rhombohedral Pb₂Zn₅S₇ [R3m]; r²SCAN+rVV10 (remark: doubtful); direction-averaged hole mass mh (harmonic mean): 0.553 mₑ
orthorhombic Na₂SeO₄ (disodium selenate) [Cmcm], -0.75% uniaxial deformation along [010]; r²SCAN; direction-averaged hole mass mh (harmonic mean): 3.186 mₑ; E(ε) − E(0): 0.263 meV per atom; tension-positive uniaxial stress: -0.353 GPa
tetragonal ordered PbSe₀.₇₅Te₀.₂₅ [P4mm]; rev-vdW-DF2 (remark: doubtful: the gap is so narrow that the bands may be inverted); direction-averaged hole mass mh (harmonic mean): 0.212 mₑ
BaSrTl4Te4 [P2/m]; r²SCAN; direction-averaged hole mass mh (harmonic mean): 0.304 mₑ
triclinic Sc₂InB₂N₅ [P1̄]; r²SCAN; direction-averaged hole mass mh (harmonic mean): 0.805 mₑ
ZnSe [P42/mnm], +1.5% biaxial strain in the (100) plane; LDA; direction-averaged hole mass mh (harmonic mean): 0.350 mₑ [experimental value: unstrained ZnSe (zincblende, F-43m): hole mass 0.6 m_e (300 K)]
trigonal ordered MoSe₀.₂₅Te₁.₇₅ [P3m1], (0001) biaxial strain, ε = -3.6%; LDA (remark: doubtful: the gap is so narrow that the bands may be inverted); direction-averaged hole mass mh (harmonic mean): 0.643 mₑ
orthorhombic Zr₃Pt₂NiSi₃ [Imm2], constrained to the Ti₃Pt₂NiSi₃ lattice; SCAN; direction-averaged hole mass mh (harmonic mean): 1.103 mₑ
triclinic CuBiW₂O₈ [P1]; PBEsol (remark: doubtful); direction-averaged hole mass mh (harmonic mean): 3.525 mₑ
Bi2Sb4O8BrCl [I4/mmm], on the lattice of In2Sb4O8BrCl; PBEsol; direction-averaged hole mass mh (harmonic mean): 0.567 mₑ; G_VRH: 52.41 GPa; modulus of elasticity (Hill average): 136.4 GPa; elastic constant C11: 266.4 GPa; elastic constant C12: 71.52 GPa
trigonal SiP₂O₆F₂ [P3̄]; HLE16 (remark: doubtful); direction-averaged hole mass mh (harmonic mean): 3.350 mₑ
orthorhombic TiSn₃O₈ [Immm]; PBEsol; direction-averaged hole mass mh (harmonic mean): 1.537 mₑ
monoclinic SrCd₂H₆ [C2/m]; PBEsol; direction-averaged hole mass mh (harmonic mean): 0.407 mₑ
tetragonal Tl₂TaSCl₅ [I4mm]; BLYP; direction-averaged hole mass mh (harmonic mean): 3.022 mₑ
tetragonal Tl₂VSCl₅ [I4mm], constrained to the Tl₂TaSCl₅ lattice; r²SCAN; direction-averaged hole mass mh (harmonic mean): 2.109 mₑ
tetragonal MgZn₂HgS₄ [I4̄]; r²SCAN; direction-averaged hole mass mh (harmonic mean): 0.431 mₑ
orthorhombic ordered Cs₀.₂Na₀.₈Cl [Immm]; r²SCAN (remark: doubtful); direction-averaged hole mass mh (harmonic mean): 1.073 mₑ
wurtz-stannite AgCd₂GaS₄, -3.6% uniaxial deformation along [001]; GLLB-SC; direction-averaged hole mass mh (harmonic mean): 0.471 mₑ
trigonal ordered SnS₁.₅Se₀.₅ [P3m1], (0001) biaxial strain, ε = +2%; r²SCAN+rVV10; direction-averaged hole mass mh (harmonic mean): 1.014 mₑ
cubic AgYPo₂ [Fd3̄m]; TASK; direction-averaged hole mass mh (harmonic mean): 0.349 mₑ
C6H4ClNO [P21]; rVV10 (remark: doubtful); direction-averaged hole mass mh (harmonic mean): 2.245 mₑ
rhombohedral Tl₄MnSnF₁₂ [R3̄m], P = 6 GPa; LAK; direction-averaged hole mass mh (harmonic mean): 1.648 mₑ; largest local spin magnetic moment μ_spin: 2.778 μB
triclinic C₂₂H₁₂N₂O₂S [P1̄], P = 0.5 GPa; LDA (remark: doubtful); direction-averaged hole mass mh (harmonic mean): 5.850 mₑ
trigonal LaYSn₂Sb₂O₁₂ [P31m], +2.25% biaxial strain parallel to (0001), zero out-of-plane strain; TM (remark: doubtful); direction-averaged hole mass mh (harmonic mean): 3.573 mₑ
RbPbBi [P63mc]; r²SCAN; direction-averaged hole mass mh (harmonic mean): 0.257 mₑ
layered LiCrO2 [R-3m], -1.6% uniaxial strain along [0001]; r²SCAN (remark: not the ground state); direction-averaged hole mass mh (harmonic mean): 3.416 mₑ; largest local spin magnetic moment μ_spin: 2.871 μB; E(ε) − E(0): 1.652 meV per atom; tension-positive uniaxial stress: -3.378 GPa [experimental value: unstrained LiCrO2 (R-3m): ordered moment 2.68 μB (for Cr, neutron diffraction)]
MgYNO [Pca21], on the lattice of MgLaNO; PBEsol (remark: doubtful); direction-averaged hole mass mh (harmonic mean): 0.811 mₑ
rhombohedral KNaSr₂Cl₆ [R3], +2.25% uniaxial deformation along [112̄0]; PBEsol+D3(BJ) (remark: doubtful); direction-averaged hole mass mh (harmonic mean): 1.666 mₑ
monoclinic Cs₂Hg₂Br₂I₃Cl [Pm], uniaxially strained by +1.6% along [001], zero transverse strain; SOGGA (remark: doubtful: the cell may not be fully relaxed); direction-averaged hole mass mh (harmonic mean): 2.017 mₑ
rhombohedral Zr₂TiS₃Se₃ [R3]; vdW-DF3-opt2 (remark: doubtful: the gap is so narrow that the bands may be inverted); direction-averaged hole mass mh (harmonic mean): 0.233 mₑ
Sr4BiBr5 [C2/m]; PBEsol; direction-averaged hole mass mh (harmonic mean): 0.424 mₑ; G_VRH: 8.32 GPa; modulus of elasticity (Hill average): 20.63 GPa; isotropic Poisson ratio (VRH): 0.240; longitudinal wave speed cL in a polycrystal: 2.397 km s⁻¹
SnZrSSe3 [P21/m]; LDA; direction-averaged hole mass mh (harmonic mean): 0.687 mₑ